How well do first-principles methods describe Cd3PCl3 (P-3m1)?

### Volume
| source | value | notes |
|---|---|---|
| lab | 25.71 Å³/atom | diffraction |
| r2SCAN+rVV10 | 25.6 Å³/atom | calculated |
| HSEsol | 25.44 Å³/atom | calculated |
| DFT (PBE) | 27.12 Å³/atom | calculated |